Within hybrid DFT (HSE06), Ca2Pt3Rh in R-3m is found to have a calculated energy gap of 0.0 eV.
Within r²SCAN+D3(BJ), POF in Pna2_1 is found to have a lowest optical phonon frequency at Γ (imaginary shown as negative) of 24.53 1/cm.
Within DFT (PBEsol), Sc4Ga3N7 in R3m is found to have a formation enthalpy of -1.2 eV/atom.
Within hybrid DFT (HSE06), PdNi2Sn4 in R-3m is found to have an electronic DOS in a window of about ±0.2 eV centered on the Fermi energy of 0.270 states/eV per atom.
Within rigid-ion Morse (force field), Sr2GeO4 in I4/mmm (biaxially strained by +1% in the (001) plane) is found to have a volume of 13 Å³ per atom.
Within HISS, LaCuS2 in P3m1 (+0.75% shear strain between [0001] and [1-100]) is found to have a calculated energy gap of 3.1 eV.
Within hybrid DFT (HSE06), ScAu5 in F-43m is found to have an incompressibility of 133 GPa.
In experiments on unstrained ScCuO2 (R-3m), the volume is 12.75 Å³/atom (diffraction). 3R-ScCuO2 (-0.8% strain applied along the [1-100] axis) was studied in DFT (r2SCAN), where its volume equals 13 Å³ per atom.